DFT results

| Compound | Space group | Case | Theory | Remark | Result | measured |
|---|---|---|---|---|---|---|
| Zr2Ta2WC5 | C2/m | Ti substituting for Zr, 1 in 6 | PET-OMat-S (machine-learned potential) | - | substitution energy 0.23 eV | - |
| TaVCrC$_{2}$ | R3m | - | optPBE-vdW | doubtful: it includes the strain energy of another functional's geometry | energy of formation -0.38 eV per atom | - |
| LiMoOsAl | F-43m | In$_{Al}$ center, 1-in-8 replacement | r2SCAN meta-GGA | - | density of states within about 0.4 eV of the Fermi level 0.183 states/eV per atom | - |
| HfZr$_{2}$Se$_{2}$Te$_{4}$ | Cm | - | DFT-LDA | - | density of states within about 0.2 eV of the Fermi level 0.244 states/eV per atom | - |
| Au$_{4}$Cu (101) surface | I4/mmm | film thickness 11.3 Å | PET-MAD-S 1.6 (machine-learned potential) | - | surface energy 1.16 J/m² | Cu0.2Au0.8 (alloy): mean surface energy = 1.14 J/m² (1123 K) |
| Co$_{2}$HfSi$_{2}$ | I4/mmm | - | rev-vdW-DF2 | - | density of states within about 0.4 eV of the Fermi level 0.531 states/eV per atom | - |
| CsPbTlBr$_{6}$ (11-20) surface | P312 | film thickness 11.3 Å | HSE06 hybrid DFT | - | electron affinity 4.52 eV | - |
| yttrium oxide chloride | R-3m | N$_{O}$ center, 1-in-8 replacement | DD-RSH-CAM | doubtful | calculated widest gap near the Fermi level 4.482 eV | - |
| Hf2Ta2Se2TeS5 | Cm | - | HSE06 hybrid DFT | doubtful: it includes the strain energy of another functional's geometry | energy of formation -1.23 eV per atom | - |
| Cd$_{4}$ZnSSe$_{4}$ (11-20) surface | R3m | film thickness 4.2 Å | DFT-LDA | doubtful: it includes the strain energy of another functional's geometry | surface energy 0.37 J/m² | - |
| CsSiP$_{2}$O$_{7}$F | P2$_{1}$ | Ge$_{P}$ center (site 2 of 2), 1-in-8 replacement | r2SCAN+D3(BJ) | - | substitution energy 5.10 eV | - |
| Sr$_{4}$SnP (101) surface | P4/mmm | film thickness 8.7 Å | DFT (PBEsol) | - | calculated band gap 0.00 eV | - |
| Rb$_{2}$KTcO$_{4}$ (100) surface | I-4 | film thickness 6.3 Å | WC | - | ionization potential 2.22 eV | - |
| B11 TiAu | - | - | r2SCAN meta-GGA | - | lattice constant a 3.324 Å; lattice constant c 6.094 Å | a = 3.33 Å (TiCu type (B11), room-temperature phase) |
| Ti5Sn3 | P63/mcm | K substituting for Ti (15-fold site), 1 in 20 | r2SCAN meta-GGA | - | density of states within about 0.4 eV of the Fermi level 0.830 states/eV per atom | - |
| InSnI3 | R-3 | - | DFT-LDA | - | mean electron mass 0.53 electron masses | - |
| Sc$_{3}$Pd$_{4}$Ag | R-3m | - | r2SCAN+SOC | - | density of states within about 0.4 eV of the Fermi level 0.567 states/eV per atom | - |
| Pd$_{6}$ZnIn$_{5}$ (010) surface | C2/m | film thickness 20.5 Å | DFT-LDA | - | work function 4.63 eV | - |
| ordered InAs$_{0.4}$Sb$_{0.6}$ (110) surface | C2/m | film thickness 7.8 Å | HSE12s | doubtful: the cells may differ in a second way, such as a distortion that only some of them made, so their differences needn't come from the stated change | density of states within about 0.2 eV of the Fermi level 0.151 states/eV per atom | - |
| Hf$_{3}$NbCN$_{2}$ (010) surface | Imm2 | film thickness 4.5 Å | HSE06 hybrid DFT | - | calculated band gap 0.00 eV | - |
| SrAg2GaSn | Imm2 | neutral Ga interstitial, 25-atom cell | DFT (PBEsol) | - | density of states within about 0.4 eV of the Fermi level 0.354 states/eV per atom | - |
| Sc$_{6}$IrAs$_{2}$ (10-10) surface | P-62m | film thickness 19.0 Å | HSE06 hybrid DFT | - | density of states within about 0.2 eV of the Fermi level 0.680 states/eV per atom | - |
| MnPdS2 | R-3m | (10-10) surface, 5.4 Å film | vdW-DF-C09 | - | net moment 0.46 μB per atom | - |
| Au2Ag3 | C2/m | - | PET-OMAD-S (machine-learned potential) | - | lowest optical phonon at the zone centre (negative if imaginary) 81.97 cm⁻¹ | - |
| CsCo$_{2}$Se$_{2}$ | I4/mmm | I$_{Se}$ center, 1-in-10 replacement | PBEsol+DMFT | - | largest lasting moment of a d shell in the paramagnet 1.009 μB; largest instantaneous moment of a d shell 1.646 μB | - |
| ordered Sn$_{0.5}$Ge$_{0.5}$O$_{2}$ (100) surface | I4$_{1}$md | film thickness 9.8 Å | r2SCAN+D3(BJ) | doubtful: the cell isn't fully relaxed | electron affinity 6.06 eV | - |
| NbPt$_{2}$ | Immm | - | r2SCAN+rVV10 | - | density of states within about 0.4 eV of the Fermi level 0.521 states/eV per atom | - |
| AgAl3 | P4/nmm | - | r2SCAN+SOC | - | density of states within about 0.2 eV of the Fermi level 0.333 states/eV per atom | - |
| PtPd$_{14}$Bi | Amm2 | neutral V$_{Pd}$ center (site 6 of 7), 32 atoms per supercell | DFT-LDA | - | density of states within about 0.4 eV of the Fermi level 1.520 states/eV per atom | - |
| Ni$_{6}$In$_{2}$SnSb | P-6m2 | - | DFT (PBEsol) | - | energy of formation -0.15 eV per atom | - |
| ramsdellite TiO2 | Pnma | - | MACE-MPA-0 (machine-learned potential) | - | volume 11.9 Å³ per atom | volume = 11.43 Å³/atom (diffraction) |
| Pt$_{2}$CuZn | P4/mmm | - | OFR2 | doubtful: the average over energy may be far from the value at the Fermi level itself, and can even change the other way | density of states within about 0.4 eV of the Fermi level 0.570 states/eV per atom | - |